Benchmark for PbCuAsS3 (Pmn21)

Static dielectric constant. Calculations give 18.3 with r²SCAN, 23.4 with LDA, 20.3 with PBE, 17.2 with RPBE, 16.6 with PBE0, 23.1 with PBEsol, 16.9 with HSE06, 15.3 with BLYP, 18.4 with HSEsol, 17.2 with r2SCANh, 19.6 with HSE06+D3, 18.8 with r2SCAN+D4, 22.5 with PBE+D3 and 19.6 with r2SCAN+rVV10. In the lab it is 40 (seligmannite, 295 K, at 2 GHz).

Density. Calculations give 5.43 g/cm³ with r2SCAN+rVV10 and 5.28 g/cm³ with r²SCAN. Experiment gives 5.38 g/cm³ (seligmannite), 5.41 g/cm³ (seligmannite, calculated from cell, X-ray cell), 5.44 g/cm³ (seligmannite) and 5.42 g/cm³ (seligmannite, calculated from X-ray cell).

Band gap. Calculations give 1.05 eV with r²SCAN, 1.36 eV with an optimally tuned hybrid with spin-orbit coupling, 1.25 eV with HSE06 with spin-orbit coupling, on the r2SCAN structure, 1.67 eV with r2SCANh, 0.68 eV with LDA, 0.78 eV with revPBE+D3, 1.70 eV with HSE06, 1.32 eV with HSE06, corrected for spin-orbit coupling, 0.63 eV with r2SCAN, corrected for spin-orbit coupling, 1.72 eV with HSE06+D3, 1.64 eV with r2SCANh, on the r2SCAN structure, 2.45 eV with PBE0, 0.76 eV with rev-vdW-DF2 and 1.48 eV with DD-RSH-CAM with spin-orbit coupling, on the r2SCAN structure. In the lab it is 1.33 eV (295 K) and 1.31 eV (orthorhombic).

Volume. Calculations give 22.62 Å³/atom with rev-vdW-DF2, 22.33 Å³/atom with r2SCAN+D3, 21.05 Å³/atom with LDA, 23.53 Å³/atom with HSE06, 21.89 Å³/atom with PBEsol, 23.12 Å³/atom with r2SCANh, 22.18 Å³/atom with revTPSS, 22.38 Å³/atom with r2SCAN+rVV10, 23.49 Å³/atom with PBE0, 23.15 Å³/atom with r²SCAN, 25.75 Å³/atom with RPBE, 25.23 Å³/atom with revPBE, 21.42 Å³/atom with HSE06+D3 and 23.89 Å³/atom with PBE. Experiment gives 22.49 Å³/atom (diffraction) and 22.44 Å³/atom (diffraction).